Simulation summary

Mg2NBr in R3m, rhombohedral by LDA (remark: doubtful: it includes the strain energy of another functional's geometry) -> E_f -1.21 eV/atom
La6Al3ZnCd2 in Cmmm by HSE06 -> density of states within about 0.4 eV of the Fermi energy 0.592 states/eV per atom, arithmetic mean of the Voigt and Reuss shear moduli 28.36 GPa, VRH Young's modulus 71.16 GPa, maximum zone-centre vibrational frequency of the computational cell 237.2 cm^-1, enthalpy of mixing ΔH_mix from the P4/mmm end members La2AlCd and La2AlZn 4.672 meV atom⁻¹, Poisson's ratio (Voigt–Reuss–Hill average) 0.255
body-centered cubic Li, +1.2% uniaxial strain along [001] by WC -> ab-plane ρ × λ 9.641 10⁻¹⁶ Ω m², ρλ along the c-axis 9.643 10⁻¹⁶ Ω m²
Cd3Sb2S4Te2 in R-3m, rhombohedral, on the lattice of Ca3Sb2S4Te2 by HISS+SOC -> calculated minimum direct energy gap 1.553 eV
ordered Y2In0.5Al0.5 in P-6m2, hexagonal, on the lattice of Sc4InAl by r2SCAN -> ⟨d_NN⟩ 2.928 Å, first-shell ⟨d⟩ at the Y site 3.191 Å
Al2BaO4 in Ama2, orthorhombic, +2% biaxial strain in the (001) plane by PBEsol -> atomic volume 15.0 Å³/atom [experimental value: unstrained Al2BaO4 (P6322): volume 14.88 Å³/atom (diffraction)]
beta-cristobalite SiO2 in I-42d, tetragonal, +4.5% biaxial strain in the (110) plane, other dimensions held by LMBJ -> calculated minimum direct energy gap 8.897 eV [experimental value: unstrained SiO2 (P42/mnm): optical gap 8.75 eV (single crystal, 290 K, optical absorption threshold)]
Ag2PdY3 in P4/mmm, tetragonal, at 1 GPa by r2SCAN -> a 3.551 Å, unit-cell parameter c 10.81 Å, ρ_calc 7.175 g/cc, ⟨d_NN⟩ 3.072 Å, smallest first-neighbour distance of yttrium 3.035 Å, maximum distance from Y to its first-shell neighbors 3.700 Å